[HSE03] Pb5SnS5Te (P3m1), -1.5% biaxial strain in the (0001) plane (remark: doubtful: the gap is so narrow that the bands may be crossed or inverted): theoretical smallest direct gap = 0.817 eV
[DD-r2SCANH+SOC] C₆H₄BrN₃ (Fdd2): theoretical smallest direct gap = 4.916 eV
[DFT-HSE06] chalcopyrite AgGaS2 (I-42d), +1.6% biaxial strain in the (110) plane: theoretical smallest direct gap = 2.213 eV, direction-averaged hole mass m_h (harmonic mean) = 0.577 m₀, mean in-plane stress (negative in compression) = 1.661 GPa [experimental value: unstrained AgGaS2 (I-42d): band gap = 2.7 eV (77 K, photoluminescence excitation)]
[evGW0@r2SCAN] Mg5ZnSSe5 (R3): theoretical smallest direct gap = 4.378 eV
[DFT-HSE06] stannite Cu₂CdGeSe₄ (I-42m), (001) plane strained biaxially by -1%: theoretical smallest direct gap = 0.901 eV [experimental value: unstrained Cu2CdGeSe4 (α, stannite type, I-42m): band gap = 1.2 eV]
[DFT-HSE06] BaMg2Si2O7 (C2/c), +1% uniaxial strain along [100]: theoretical smallest direct gap = 6.535 eV, direction-averaged hole mass m_h (harmonic mean) = 5.200 m₀
[LC-ωPBE] AsCl5 (P21/c): theoretical smallest direct gap = 8.106 eV
[BLYP] Sn₆Te₅Se (C2/m) (remark: doubtful: the gap is so narrow that the bands may be crossed or inverted): theoretical smallest direct gap = 0.043 eV
[evGW0@r2SCAN] Mg₈SSe₇ (P3m1), (0001) plane strained biaxially by -4.5%: theoretical smallest direct gap = 4.340 eV
[DFT-PBEsol] CaBiSe₂Br (C2/m): theoretical smallest direct gap = 1.821 eV
[DFT (LDA)] GaSF (P3m1), at 1 GPa: theoretical smallest direct gap = 3.248 eV
[WC] Al₂CuAgO₄ (P-6m2): theoretical smallest direct gap = 1.954 eV
[evGW@r2SCAN] ZnGeO3 (Amm2): theoretical smallest direct gap = 4.939 eV
[DFT-HSE06] NaSbV₄O₁₂ (P-1): theoretical smallest direct gap = 2.448 eV
[DFT-PBEsol] NaTaF₆ (Fm-3m), (111) plane strained biaxially by +3%: theoretical smallest direct gap = 6.475 eV
[GW (G0W0@HSE06)] BaCaAl₄Se₄Te₄ (C222): theoretical smallest direct gap = 3.934 eV, 50th-percentile optical transition energy = 6.681 eV
[DFT-HSE06] Ag₂Li₂TiS₄ (I-42m): theoretical smallest direct gap = 3.220 eV
[DFT-HSE06] Sn2SeTe, sheet, +1.2% biaxial strain in its plane: theoretical smallest direct gap = 1.015 eV, elastic strain energy = 2.038 meV/atom, average in-plane stress σ_2D (+ tensile, − compressive) = 1.071 N/m
[DFT-PBEsol] ZnCdSn₄O₆ (Pm): theoretical smallest direct gap = 1.101 eV
[TM] Ba₄Zr₃S₁₀ (I4/mmm), -3% axial strain in the [110] direction: theoretical smallest direct gap = 0.702 eV
[DFT-r2SCAN] YAgO2 (R-3m): theoretical smallest direct gap = 3.509 eV
[evGW0@r2SCAN] Ga2Te5 (I4/m), +3% uniaxial strain along [100]: theoretical smallest direct gap = 1.993 eV [experimental value: Ga2Te5 (I4/m): smallest direct gap = 1.36 eV (film, optical absorption corrected for scattering)]
[TASK] cation-ordered rock-salt Li₃NbO₄: theoretical smallest direct gap = 5.137 eV
[r2SCAN+SOC] CuAu-ordered CuAlS₂: theoretical smallest direct gap = 1.970 eV [experimental value: CuAlS2 (chalcopyrite, I-42d): band gap = 3.49 eV (300 K, direct, electroreflectance)]
[DFT-PBEsol] K₂AuAgTe₂ (C2/m): theoretical smallest direct gap = 1.306 eV
[PBEsol+D3] CuBS₂ (P2₁), -0.75% axial strain in the [001] direction: theoretical smallest direct gap = 1.163 eV [experimental value: unstrained CuBS2 (I-42d): band gap = 3.61 eV (powder, UV-Vis diffuse reflectance)]
[DFT-HSE06] Cu₄Zn₂SiGeS₈ (Amm2): theoretical smallest direct gap = 1.947 eV
[DFT-r2SCAN] Ag₂HgSiSe₃Te (Cm): theoretical smallest direct gap = 0.320 eV
[PBE0@PBE] Ba₂TlPCl₂ (P-6m2): theoretical smallest direct gap = 2.038 eV
[HISS] Ta2Se5 (Pmmn): theoretical smallest direct gap = 1.866 eV
[CAM-B3LYP] Al5PSb4 (I-4), at 3 GPa: theoretical smallest direct gap = 4.712 eV
[r2SCAN+D3(BJ)] C₉H₅F₃MoO₃ (P1): theoretical smallest direct gap = 3.294 eV